L12 Ni3Sn (Pm-3m), +0.8% uniaxial strain along [001] by r2SCAN+SOC -> DOS near E_F (about ±0.2 eV) 0.669 states/eV per atom, avg. Fermi velocity v_F 1.483 10⁵ m/s, strain energy 0.430 meV atom⁻¹, σ (uniaxial, tension positive) 1.410 GPa
GeSn6C (P3m1) by DFT-PBEsol -> average volume per atom 28.1 Å^3/atom
intermetallic VIr3 (Pmmn) by DFT-PBEsol -> DOS near E_F (about ±0.2 eV) 0.579 states/eV per atom, total energy with respect to the P63/mmc structure 51.49 meV atom⁻¹
Ir4Ga3Si (P4/mmm) by DFT-PBEsol -> DOS near E_F (about ±0.2 eV) 0.303 states/eV per atom, shear modulus (VRH average) 47.66 GPa, isotropic Young's modulus in the Voigt–Reuss–Hill (VRH) scheme 134.2 GPa, elastic modulus C11 447.7 GPa, elastic modulus C12 106.2 GPa, elastic modulus C13 190.2 GPa
PbZn3Se3Te (P3m1) by DFT (LDA) -> computed band gap 0.43 eV
rhombohedral aluminum carbide (R-3m), [1-100] axis strained uniaxially by -1.5% by DFT-PBEsol -> strain energy 2.385 meV atom⁻¹, σ (uniaxial, tension positive) -4.314 GPa
ordered Cd0.25Zn0.75Se (P-43m) by Hartree-Fock -> computed smallest valence-to-conduction band gap at the same k-point 8.491 eV [observed: Cd0.25Zn0.75Se (alloy, F-43m): band gap = 2.46 eV (film, 15 K, photoluminescence)]
NaInSiF6 (P312) by DFT-PBEsol -> average volume per atom 16.2 Å^3/atom
NbRuCu2 (P4/mmm) by DFT-HSE06 (remark: without LO-TO splitting) -> top zone-centre optical mode 234 1/cm
CuZn2Ga (Pmm2) by OFR2 -> computed band gap 0.00 eV
Li2Bi2O2SSe (P4mm) by DFT-r2SCAN -> electron effective mass 0.28 m₀
ordered Sn0.2Si0.8 (I-4m2), fixed GeSi4 cell by DFT-HSE06 -> lowest optical-branch frequency at the BZ center (negative for an imaginary mode) 56.95 1/cm
intermetallic Ta2Au (I4/mcm), fixed Zr2Au cell by DFT-r2SCAN -> mean NN distance 2.796 Å, mean distance between the tantalum site and the 15 closest atoms 3.312 Å
VNi (P21/m), -1.6% uniaxial strain along [010] by r2SCAN+rVV10 -> DOS near E_F (about ±0.2 eV) 1.154 states/eV per atom, avg. Fermi velocity v_F 2.607 10⁵ m/s, strain energy 3.033 meV atom⁻¹, σ (uniaxial, tension positive) -5.253 GPa
Sn3CSi2 (Imm2) by DFT-r2SCAN -> formation energy from the elements 0.48 eV per atom
MgScTiCSn (Pmmm), [010] axis strained uniaxially by +0.75% by HSE03 (remark: without LO-TO splitting) -> top zone-centre optical mode 585 1/cm
intermetallic SrMgAu2Zn2 (P-3m1) by PET-OMat-S (machine-learned potential) -> shear modulus (VRH average) 23.12 GPa, isotropic Young's modulus in the Voigt–Reuss–Hill (VRH) scheme 60.88 GPa, elastic modulus C11 110.9 GPa, elastic modulus C12 58.44 GPa, elastic modulus C13 32.92 GPa, elastic modulus C33 61.87 GPa
CuInSiS4 (I-4), (001) plane strained biaxially by -1% by revM06 -> computed smallest valence-to-conduction band gap at the same k-point 4.556 eV
magnesium gallate (Cmcm) by optB88-vdW (remark: doubtful) -> hole effective mass (harmonic mean over directions) 1.584 m₀
intermetallic MnFe2Co3 (P4/mmm), (110) plane strained biaxially by -2.4% by HISS -> computed band gap 0.00 eV
ZrMnAu4 (C2/m) by r2SCAN+rVV10 -> DOS near E_F (about ±0.2 eV) 0.351 states/eV per atom, spin polarization P close to the Fermi level 17.75 %, largest local magnetic moment (spin contribution) 4.344 μB
Ra2HgSeO6 (Fm-3m) by DFT-HSE06 -> formation energy from the elements -1.41 eV per atom
Cs6OSe2 (P-3m1) by DFT-r2SCAN -> computed band gap 2.30 eV
zirconium ruthenium silicide ZrRuSi2 (R-3m), fixed ZrCoSi2 cell by PET-OMat-S (machine-learned potential) -> lowest optical-branch frequency at the BZ center (negative for an imaginary mode) 189.0 1/cm